Compound  Space group  Case  Functional  Remark  Result  measured
Ge3Cl8  P21/c  uniaxially strained by +1.6% along [010]  HSE06@PBE  -  calculated band-gap energy 2.41 eV  -
tantalum pentoxide (Ta2O5)  I4/mmm  -  DFT (PBEsol)  -  unit-cell parameter a 5.229 angstrom; c lattice constant 9.548 angstrom; density ρ 5.621 g/cc; mean nearest-neighbour distance 1.901 angstrom; smallest first-neighbour distance of oxygen 1.879 angstrom; longest center-to-vertex distance in the O coordination polyhedron 1.917 angstrom  Ta2O5 (phase not stated): density 8.02 g/cm³
InBNSb  P3m1  +1.5% biaxial strain in the (11-20) plane, other dimensions held  DFT (r2SCAN)  doubtful: it includes the strain energy of another functional's geometry  strain energy per atom 3.056 meV atom⁻¹  -
tin ditelluride (SnTe2)  Pa-3  -  rSCAN  -  atomic volume 36.7 Å3/atom  -
ordered Ga0.2Al0.8N  R3m  -  PET-OMat-S (machine-learned potential)  -  Voigt–Reuss–Hill shear modulus 120.6 GPa; aggregate Young's modulus Y (VRH) 297.6 GPa; stiffness matrix element C11 380.8 GPa; stiffness matrix element C12 105.4 GPa; stiffness matrix element C13 72.31 GPa; stiffness matrix element C33 414.3 GPa  -
SnGePb  Imm2  -  AM05  -  density of states within about 0.2 eV of the Fermi energy 0.148 states/eV per atom  -
niobium tungsten vanadium oxide (NbWV2O8)  P2/m  uniaxially strained by -1% along [100]  PET-OMat-S (machine-learned potential)  doubtful: it relaxed to a cell whose proportions differ from the given one's by over 8%  strain energy per atom 0.465 meV atom⁻¹; longitudinal stress in uniaxial tension (+) or compression (−) -1.281 GPa  -
ordered Sn0.5Ge0.25Si0.25  Pmm2  biaxial ε_∥ = +1%, (001) plane  GFN1-xTB (tight binding)  without LO-TO splitting  top zone-centre optical mode 342 cm⁻¹  -
Cs2FeGaS4  C2  -  WC  doubtful  electron effective mass m* 3.68 m0  -
calcium tin lead chloride (CaSnPbCl6)  P312  under biaxial strain of +2.4% in the (0001) plane, other dimensions fixed  DFT (PBEsol)  -  mean nearest-neighbour distance 2.813 angstrom; smallest first-neighbour distance of calcium 2.793 angstrom; longest center-to-vertex distance in the Ca coordination polyhedron 2.793 angstrom  -
Gd-Fe-Co compound Gd3FeCo  C2/m  -  PBE+U  -  largest on-site spin moment 7.130 μB  -
Bi3SbSe3Te3  R3m  -  PET-MAD-S 1.6+D3(BJ) (machine-learned potential)  -  ΔE_f -0.34 eV/atom  -
ordered In0.5Ga0.5Se0.5Te0.5  Ima2  -  PET-OMat-S (machine-learned potential)  -  atomic volume 29.6 Å3/atom  -
GeSi5  Pmma  -2.4% uniaxial strain along [010], other dimensions held  DFT (PBEsol)  doubtful: the gap is so narrow that the bands may be inverted  electron effective mass m* 0.28 m0  -
Zn6S5Se  P3m1  -  HSE06@PBE  -  calculated E_g (direct) 2.758 eV  -
CoNi4Si10  R-3m  +0.75% uniaxial strain along [0001]  SevenNet-0 (machine-learned potential)  -  atomic volume 13.3 Å3/atom  -
ordered In0.75Al0.25N  Pm  biaxial ε_∥ = +1.5%, (001) plane  DFT (PBEsol)  -  orientationally averaged effective hole mass (harmonic average) 0.157 m0; strain energy per atom 4.825 meV atom⁻¹; average in-plane stress (tensile positive) 3.753 GPa  -
FeCoSeTe  Pmm2  under biaxial strain of -2.25% in the (001) plane, other dimensions fixed  rev-vdW-DF2  -  density of states within about 0.2 eV of the Fermi energy 0.645 states/eV per atom; average electron speed at the Fermi level 2.898 10⁵ m/s; strain energy per atom 10.87 meV atom⁻¹; average in-plane stress (tensile positive) -3.899 GPa  -
dysprosium iron phosphide (Dy4Fe7P2)  Pbam  -  DFT (PBE)  -  ΔE_f -0.26 eV/atom  -
cesium aluminum hydride (CsAlH4)  I-4m2  -  PET-MAD-S 1.6 (machine-learned potential)  -  atomic volume 19.8 Å3/atom  -
indium aluminum oxide (InAlO3)  R32  uniaxially strained by -1.5% along [1-100]  DFT (PBEsol)  -  atomic volume 10.5 Å3/atom  -
Ga2NP  P3m1  biaxial ε_∥ = -1.5%, (0001) plane  DFT (PBEsol)  -  ε_zz (z normal to the (0001) plane) 0.709 %  -
VOBr  -  sheet, +4% biaxial strain in its plane  PET-OMat-S (machine-learned potential)  -  strain energy per atom 28.50 meV atom⁻¹; mean in-plane stress (σ_xx + σ_yy)/2 (negative in compression) 4.960 N/m  -
B1 hafnium nitride  -  -  revPBE  -  bulk modulus B 261 GPa  bulk modulus 306 GPa (rock salt, from single-crystal elastic constants)
boron nitride (BN)  F-43m  biaxial ε_∥ = -2%, (001) plane  DFT (PBE)  -  calculated band-gap energy 4.24 eV  unstrained BN (zincblende, F-43m): band gap 6.4 eV (300 K, indirect)
Na2ZnGe  Cmcm  +2.4% shear strain between [010] and [100]  DFT (PBE)  -  calculated band-gap energy 0.00 eV  -
Ag-Cu-Sn compound Ag5CuSn2  Pmm2  uniaxially strained by +2.4% along [100]  DFT (PBE)  -  unit-cell parameter a 4.899 angstrom; lattice constant b 5.911 angstrom; c lattice constant 5.192 angstrom; density ρ 9.280 g/cc; mean nearest-neighbour distance 2.913 angstrom; smallest first-neighbour distance of tin 2.924 angstrom  -
ZnTa2O6  P42/mnm  -  SevenNet-l3i5 (machine-learned potential)  -  wavenumber of the lowest-lying optical phonon at the Brillouin zone centre (negative if imaginary) 34.82 cm⁻¹  -
WGe2SiO8  Immm  biaxial ε_∥ = +2.4%, (001) plane  DFT (PBE)  -  unit-cell parameter a 6.110 angstrom; lattice constant b 6.428 angstrom; c lattice constant 6.321 angstrom; density ρ 6.490 g/cc; mean nearest-neighbour distance 1.895 angstrom; smallest first-neighbour distance of oxygen 1.846 angstrom  -
calcium cadmium phosphide (CaCd2P2)  P-3m1  biaxial ε_∥ = +1%, (0001) plane  HSE06@PBE  -  calculated E_g (direct) 1.605 eV  unstrained CaCd2P2 (P-3m1): band gap 1.58 eV (powder, photoluminescence)
ordered VS0.5Se1.5  P3m1  biaxial ε_∥ = -1%, (0001) plane  DFT (PBE)  -  density of states within about 0.2 eV of the Fermi energy 0.441 states/eV per atom; spin polarization near the Fermi level -17.65 %; largest on-site spin moment 0.745 μB  -
bismuth oxybromide (BiOBr)  -  isolated sheet  DFT-LDA  -  valence band maximum below the vacuum level 7.65 eV  -